Calculated properties

rhombohedral BaO3Ti, (10-10) in-plane biaxial strain of -0.8% by CHGNet 0.3.0+D3(BJ) (machine-learned potential) → E_strained − E_unstrained 0.620 meV atom⁻¹, mean in-plane stress σ∥ (positive = tensile) -0.778 GPa
Ni3Pd2RuSi3 (space group No. 38), (001) in-plane biaxial strain of -1.5% by revPBE → calculated band gap 0.00 eV
ordered Hf0.75Zr0.25O2 (space group No. 38), (001) in-plane biaxial strain of +0.75% by SevenNet-0+D3(BJ) (machine-learned potential) → mean atomic volume 11.3 Å^3/atom
ordered Sn0.5Si0.5C (space group No. 156), [0001] axis strained uniaxially by -1% by GGA-PBEsol → electron band mass 0.39 m_0
Al5GaP6 (space group No. 8), ε_biax = +3% in the (100) plane, all other strains zero by GGA-PBEsol → mean nearest-neighbour distance 2.413 Å, shortest Al nearest-neighbour distance 2.413 Å, longest Al bond length in the first coordination shell 2.418 Å
Nb2P4TaW (space group No. 38) by PET-OMat-S (machine-learned potential) → B0 197 GPa
BaPbRu2O6 (space group P4/nbm) by SevenNet-l3i5 (machine-learned potential) → highest zone-center phonon frequency of the computed cell 548.6 cm⁻¹, relative energy vs. I-42m ordering 2.753 meV atom⁻¹
Co3GeNi5Si3 (space group No. 6) by GFN1-xTB (tight binding) → B0 101 GPa
Nb2O8VW (space group No. 6), [100] axis strained uniaxially by -1.5% by GGA-PBEsol → spin polarisation of the electronic states near the Fermi level 20.51 %, largest single-site spin moment (m_max) 1.205 Bohr magnetons, E_strained − E_unstrained 1.091 meV atom⁻¹, axial stress under uniaxial loading (tensile positive) -2.156 GPa
LuNiGa (space group Pnma) by GGA-PBE → mean atomic volume 17.1 Å^3/atom
cubic SrTiO3 (space group Pm-3m) by r²SCAN → mean atomic volume 11.9 Å^3/atom; vs observed: volume = 11.91 Å³/atom (diffraction)
AlGa2N3 (space group No. 156) by GGA-PBEsol → mean atomic volume 11.1 Å^3/atom
CuPt-ordered InGaP2 (space group R3m), +1.5% uniaxial strain along [0001], other dimensions held by GFN1-xTB (tight binding) (remark: without LO-TO splitting) → maximum zone-center phonon frequency (no LO-TO splitting) 336 cm⁻¹; vs observed: unstrained InGaP2 (alloy, F-43m): highest zone-centre phonon = 372 cm⁻¹ (infrared transmission)
In2GaP3 (space group P3m1) by LDA → ΔEf -0.25 eV/atom
Ba2BiO6Ta (space group No. 148), (0001) in-plane biaxial strain of +1.6% by SevenNet-0+D3(BJ) (machine-learned potential) → frequency of the lowest Γ-point optical mode (negative values denote imaginary frequencies) 59.11 cm⁻¹
ordered Ge0.1875Si0.8125 (space group No. 8) by GGA-PBEsol → electron band mass 0.26 m_0
Co3RuSi8 (space group No. 166) by r²SCAN → electronic DOS in a window of about ±0.4 eV centered on the Fermi energy 0.319 states/eV per atom
BNi3 (space group No. 167), constrained to the Ni3C lattice by GGA-PBE → calculated band gap 0.00 eV; vs observed: unstrained BNi3 (Pnma): band gap = 0 eV (a metal, no gap)
L12 Au3Ni (space group Pm-3m) by GGA-PBEsol (remark: without LO-TO splitting) → maximum zone-center phonon frequency (no LO-TO splitting) 178 cm⁻¹
Al2PSb (space group P-4m2) by PBE+D4 → mean atomic volume 24.4 Å^3/atom
AlC2Ti3 MAX phase, [0001] axis strained uniaxially by +3% by PET-MAD-S 1.6 (machine-learned potential) → mean atomic volume 13.0 Å^3/atom
ReSSe (space group No. 187) by r2SCAN+rVV10 → electronic DOS in a window of about ±0.2 eV centered on the Fermi energy 0.835 states/eV per atom
NaO2Rh (space group No. 166), constrained to the AgRhO2 lattice by r²SCAN (remark: doubtful: the gap is so narrow that the bands may be crossed or inverted) → calculated band gap 0.13 eV; vs observed: unstrained NaO2Rh (R-3m): band gap = 1.8 eV (298 K, UV-vis diffuse reflectance)
TaAl2 (space group Cmmm) by RPBE → electronic DOS in a window of about ±0.2 eV centered on the Fermi energy 0.462 states/eV per atom
MnTe3Zn2 (space group No. 8), [100] axis strained uniaxially by -0.8% by PET-OMat-S (machine-learned potential) → E_strained − E_unstrained 0.264 meV atom⁻¹, axial stress under uniaxial loading (tensile positive) -0.358 GPa
O5Ta2 (space group No. 55) by MACE-MPA-0 (machine-learned potential) → ΔE (vs. I4/mmm phase) -48.60 meV atom⁻¹
CdCoO3 (space group No. 62) by GGA-PBE → magnetic moment 0.27 μB/atom
ordered Al0.5Ga0.5N (space group No. 156) by LDA → electron band mass 0.25 m_0
PdPt3 (space group No. 221) by WC (remark: doubtful) → average Fermi velocity 2.877 10⁵ m/s
ordered Sc0.5In0.5N (space group No. 141), at a pressure of 15 GPa by GGA-PBE → calculated lowest direct bandgap 2.087 eV
CuMnSb (space group I-4m2), +1% uniaxial strain along [110] by GGA-PBE → unit-cell parameter a 4.329 Å, unit-cell parameter c 6.045 Å, mass per unit volume 7.044 g/cc, mean nearest-neighbour distance 2.640 Å, shortest Sb nearest-neighbour distance 2.640 Å, longest Sb bond length in the first coordination shell 2.640 Å
ordered Mg0.625Hg0.375S0.5Se0.5 (space group No. 160), (0001) in-plane biaxial strain of +3% by PET-OMAD-S (machine-learned potential) → E_strained − E_unstrained 11.69 meV atom⁻¹, mean in-plane stress σ∥ (positive = tensile) 2.425 GPa